compound  space group  case  functional  result  observed
SrLaZnRuO$_{6}$  P2$_{1}$  -  r2SCAN  mass density 6.55 g/cm³; energy relative to competing phases -16 meV per atom; cohesive energy (E$_{coh}$) 5.45 eV atom⁻¹  -
CuCdAlS3  C2221  -  r2SCAN  elastic shear modulus 27 GPa; Young's modulus 73.6 GPa  -
lanthanum hafnium nitride (LaHf$_{3}$N$_{4}$)  P6$_{3}$/mmc  (10-10) face  r2SCAN  vacuum work function 2.69 eV  -
Pd-Pt-Cd compound Pd$_{15}$PtCd$_{4}$  P4/mmm  -  HSE06  calculated E$_{gap}$ 0.00 eV  -
double perovskite Sr$_{2}$NiWO$_{6}$  I4/m  -  r2SCAN  formation energy -2.64 eV atom⁻¹  -
NaLi2Bi  Fm-3m  -  r2SCAN  formation energy -0.61 eV atom⁻¹  -
tantalum aluminum carbide (Ta$_{2}$Al$_{4}$C$_{5}$)  R-3m  (0001) face  r2SCAN  γ$_{surf}$ 1.14 J/m2  -
Ti$_{4}$GaC$_{3}$ MAX phase  -  -  r2SCAN  volume 11.9 A^3/atom  -
yttrium carbide (Y$_{3}$C$_{2}$)  C2/m  (1 3 0) face  r2SCAN  γ$_{surf}$ 1.17 J/m2  -
LaRhSb  Pnma  -  r2SCAN  bulk modulus B 98 GPa  -
wurtz-stannite AgCd$_{2}$GaS$_{4}$  -  -  HSE06  calculated E$_{gap}$ 2.25 eV  band gap 2.15 eV (300 K)
Fe3Al3Si2  P-1  -  r2SCAN  bulk modulus B 149 GPa  -
Mn-Co-Ga compound MnCo$_{2}$Ga$_{3}$  P-3m1  -  r2SCAN  formation energy -0.14 eV atom⁻¹  -
manganese palladium oxide (MnPd$_{3}$O$_{8}$)  R-3m  -  r2SCAN  calculated E$_{gap}$ 1.80 eV  -
CsCa(NO$_{2}$)$_{3}$  R3  -  r2SCAN  mass density 3.06 g/cm³; energy relative to competing phases 108 meV per atom; cohesive energy (E$_{coh}$) 4.21 eV atom⁻¹  -
lead gallium bromide (PbGa$_{2}$Br$_{4}$)  Cmmm  -  r2SCAN+rVV10  net spin moment 0.00 μB per atom  -
barium silver phosphide (BaAgP)  P6$_{3}$/mmc  (10-12) face  r2SCAN  γ$_{surf}$ 0.65 J/m2  -
CaZnOS  P6$_{3}$mc  gap: HSE06, wavelength: 589, thickness: 500  r2SCAN with independent particles and HSE06's gap, where absorption reaches 1 per μm  photon energy at which the absorption coefficient reaches 1 μm⁻¹ 4.07 eV  -
BaCaBiF7  P21/c  -  r2SCAN+rVV10  mass density 5.76 g/cm³; energy relative to competing phases 64 meV per atom; cohesive energy (E$_{coh}$) 4.91 eV atom⁻¹  -
GdVO3  Pnma  -  PBEsol+DMFT at 600 K, paramagnetic  maximum DMFT instantaneous local moment √⟨m_z²⟩ 2.14 μB; maximum persistent local magnetic moment along one axis in the paramagnetic state (DMFT) 1.92 μB; calculated energy gap of the paramagnetic state from dynamical mean-field theory 0.97 eV  -
MnCoGa  I4mm  -  r2SCAN  volume 12.8 A^3/atom  -
Ga2Se5  C2  -  vdW-DF3-opt2  net spin moment 0.00 μB per atom  -
TiGeSi  Cmcm  -  r2SCAN  formation energy -0.47 eV atom⁻¹  -
RbAsO2  Pbcm  -  r2SCAN+rVV10  bulk modulus B 25 GPa  -
SiN2  Pa-3  -  r2SCAN+rVV10  volume 7.3 A^3/atom  -
Mn7C3  Pnma  -  r2SCAN+DMFT at 600 K with a fixed double counting  magnetic-ion character at the poorer band edge in DMFT, set to 0 if gapless or if a wide band determines the gap 0.00 %  -
calcium lanthanum platinum boride (CaLaPt$_{8}$B$_{2}$)  P6/mmm  -  r2SCAN  net spin moment 0.00 μB per atom  -
barium tin sulfide (BaSn$_{3}$S$_{4}$)  P2$_{1}$/m  -  G0W0 from r2SCAN  calculated smallest vertical QP gap minus fundamental QP gap (G₀W₀ without e–h interaction) 0.00 eV  -
KIO$_{4}$  I4$_{1}$/a  -  HSE06  calculated minimum direct energy gap 4.45 eV  -
Mn-Ga compound Mn$_{5}$Ga  Cmmm  -  r2SCAN  mass density 6.49 g/cm³; energy relative to competing phases 10 meV per atom; cohesive energy (E$_{coh}$) 3.26 eV atom⁻¹; DOS at E$_{F}$ 0.51 per eV per atom  -
zinc indium tin oxide (ZnIn$_{2}$SnO$_{6}$)  R3  -  r2SCAN+rVV10  elastic shear modulus 64 GPa; Young's modulus 171 GPa  -
copper technetium iodide (Cu$_{2}$TcI$_{6}$)  R-3  (01-12) face  r2SCAN  γ$_{surf}$ 0.09 J/m2  -